Calculated properties

Compound & Space group & System & Functional & Remark & Result & observed \\
\hline
WMo3Se8 (tungsten molybdenum selenide) & P-6m2 & O_i⁰, 36-atom cell & r²SCAN+D3(BJ) & doubtful: the cells may differ in a second way, such as a distortion that only some of them made, so their differences needn't come from the stated change & calculated width of the largest electronic gap close to EF 0.743 eV; calculated HOMO-LUMO energy gap ΔEHL 0.743 eV & - \\
wulfenite (PbMoO4) & I4_1/a & - & DFT-PBEsol & - & volume 14.5 A^3/atom & volume 14.88 Å³/atom (diffraction) \\
K(111) surface & Im-3m & 12.1 Å film & DFT-PBE & - & electronic density of states near the Fermi level (within about 0.2 eV) 0.770 states/eV per atom & - \\
Ta2Si & I4/mcm & - & DFT-PBE & - & electronic density of states near the Fermi level (within about 0.4 eV) 0.577 states/eV per atom & - \\
Rb2O6IBr & R3m & O_i⁰, 30-atom cell, from the pure elements & DFT-r2SCAN & - & defect formation enthalpy ΔHf 1.74 eV & - \\
ScGaZnO4 (scandium gallium zinc oxide) & R3m & (11-20) face, 6.5 Å film & DFT-PBEsol & - & E_vac − E_VBM 6.21 eV & - \\
Hg4ZnSe5 & R3m & (11-20) surface, 4.3 Å film & DFT-PBEsol & - & E_vac − E_VBM 5.41 eV & - \\
InGaAsSb & R3m & - & DFT-PBE & - & heat of formation -0.22 eV per atom & - \\
MgZnF4 (magnesium zinc fluoride) & Cmmm & - & DFT-PBE & - & calculated smallest direct gap 4.885 eV & - \\
Mg3SSe2(10-10) surface & P-3m1 & 6.6 Å film & DFT-r2SCAN & - & conduction band minimum below the vacuum level 3.19 eV & - \\
Co & Fm-3m & - & DFT-r2SCAN & - & electronic density of states near the Fermi level (within about 0.2 eV) 0.695 states/eV per atom; average band velocity magnitude at EF 5.239 10⁵ m/s; DOS spin polarization near EF -64.65 %; largest on-site spin moment 1.916 μB & Co (cubic close-packed (fcc), nanocrystalline, Fm-3m): ordered moment 1.8 μB (film, 21.6 nm, for Co, 300 K, SQUID magnetometry) \\
Zn5S2Se2Te(100) surface & Imm2 & 6.0 Å film & DFT-r2SCAN & - & E_vac − E_VBM 5.40 eV & - \\
CrFeSeTe & P3m1 & - & MACE-MPA-0 (machine-learned potential) & - & volume 19.4 A^3/atom & - \\
SiO2(110) surface & I-4 & 18.8 Å film & DFT-PBE & - & surface energy γ 1.58 J/m^2 & SiO2 (amorphous): mean surface energy 0.27 J/m² (surface enthalpy) \\
Cd4H5F3 & P-43m & - & PET-MAD-S 1.6 (machine-learned potential) & - & highest Gamma-point phonon wavenumber of the calculated cell 975.5 1/cm & - \\
W2MoS9 & Cmmm & - & DFT-PBEsol & - & ρ 3.818 g cm⁻³; average nearest-neighbor distance 2.319 Å; lattice constant a 9.037 Å; lattice parameter b 15.65 Å; lattice constant c 4.626 Å; average distance d_avg from S to the 2 nearest atoms 2.323 Å & - \\
Rb2BrI & P4/mmm & - & HSE06@PBE & - & calculated smallest direct gap 4.987 eV & - \\
Ba3TaNbO8 & R3m & - & DFT-PBE & doubtful & hole effective mass mh* harmonically averaged over directions 2.622 m_e & - \\
rock-salt YbS & Fm-3m & (001) surface, 11.3 Å film & DFT-r2SCAN & 4f levels left out & E_vac − E_VBM 5.08 eV & - \\
TiSnO4 (titanium tin oxide) & - & (010)-oriented film, about 10 Å thick ({110} on the underlying tetragonal axes), with S for the outermost O & revPBE & - & E_vac − EF 5.56 eV & - \\
ScIn2N3 (scandium indium nitride) & Cc & - & vdW-DF-cx & doubtful: it includes the strain energy of another functional's geometry & heat of formation -0.78 eV per atom & - \\
intermetallic Fe3Co2Ni & P4/mmm & Pd_Ni, 1 in 4 & DFT-PBE & - & lattice constant a 2.715 Å; lattice constant c 9.503 Å; ⟨d⟩ from the doped site to its 8 NNs 2.598 Å; relative change in mean atomic volume 1.286 % & - \\
intermetallic Fe5Co4Pd & P4/mmm & - & AM05 & doubtful: it includes the strain energy of another functional's geometry & heat of formation -0.01 eV per atom & - \\
MgZnO2 & P3m1 & N substituting for O (site 6 of 6), 1 in 18 & DFT-PBEsol & - & lattice constant a 3.262 Å; lattice constant c 15.44 Å; ⟨d⟩ from the doped site to its 4 NNs 1.936 Å; relative change in mean atomic volume -0.101 % & - \\
In4TeSe2S & P3m1 & P_S, 1 in 4 & DFT (LDA) & doubtful: the moment doesn't fit the electron count, so bands are partly filled on this k-mesh & total magnetic moment per cell 0.551 μB; largest on-site spin moment 0.100 μB & - \\
h-MgO(10-10) surface & P6_3/mmc & 12.1 Å film & DFT-PBEsol & - & surface energy γ 1.15 J/m^2 & MgO (phase not stated): surface energy 1.2 J/m² (single crystal, 77 K, approximate mean effective surface energy to initiate cleavage, pre-cracked and tested at -196 C, double-cantilever beam cleavage) \\
GeSiO4 & P21 & neutral Si vacancy, 24-atom cell & DFT-PBE & - & total magnetic moment per cell 4 μB; largest on-site spin moment 0.799 μB & - \\
SrBi2O4 (strontium bismuth oxide) & - & free-standing 2D crystal & HSEsol & - & E_vac − E_VBM 5.67 eV & - \\
Ga2AlInO6 (gallium aluminum indium oxide) & R3 & V_Al⁰, 40-atom cell & DFT-PBEsol & - & total magnetic moment per cell 3 μB; largest on-site spin moment 0.285 μB & - \\
As2Se3 & C2/m & - & HSE03 & - & calculated smallest direct gap 0.944 eV & As2Se3 (phase not stated): smallest direct gap 2.0 eV (single crystal, 300 K, optical absorption) \\
InGaO3 (indium gallium oxide) & R3 & - & DFT-PBEsol & - & volume 11.6 A^3/atom & InGaO3 (P63/mmc): volume 11.42 Å³/atom (diffraction) \\
intermetallic CoAg & P-6m2 & - & SCAN & - & total magnetic moment per atom 0.88 μB per atom & - \\